With MS2, we obtain for Br₉Rb₃Sb₂ in No. 164 an atomic volume of 37.2 Å^3/atom. As measured, it has a volume of 37.89 Å³/atom (diffraction).
With vdW-DF-cx, we obtain for PbCl2-type S₂Th in No. 62 an atomic volume of 21.9 Å^3/atom. Experiment gives S2Th (Pnma) a volume of 22.25 Å³/atom (diffraction).
Calculations on SrMg3SiN4 in I41/a with PBE0 yield an atomic volume of 12.4 Å^3/atom. Measurements on SrMg3SiN4 (I41/a) find a volume of 12.40 Å³/atom (293 K, diffraction).
With r²SCAN+D4, we obtain for B20 ReSi an atomic volume of 13.5 Å^3/atom. When it is measured, the volume is 13.61 Å³/atom (diffraction).
With PBE+D3, we obtain for Cs-I an atomic volume of 109.8 Å^3/atom. Experiment gives Cs (Im-3m) a volume of 110.45 Å³/atom (5 K, diffraction).
With LAK, we obtain for B₁₁Ba₄FO₂₀ in No. 36 an atomic volume of 12.3 Å^3/atom. Experiment gives it a volume of 12.04 Å³/atom (296 K, diffraction).
With PET-OMATPES (a learned potential that was trained on r²SCAN), at its own relaxed structure and not DFT's, we obtain for zinc-blende InAs in F-43m an atomic volume of 28.5 Å^3/atom. Experiment gives it a volume of 27.79 Å³/atom (diffraction).
With revTPSS, we obtain for MnP-type IrSi in No. 62 an atomic volume of 13.9 Å^3/atom. Experiment gives it a volume of 13.99 Å³/atom (diffraction).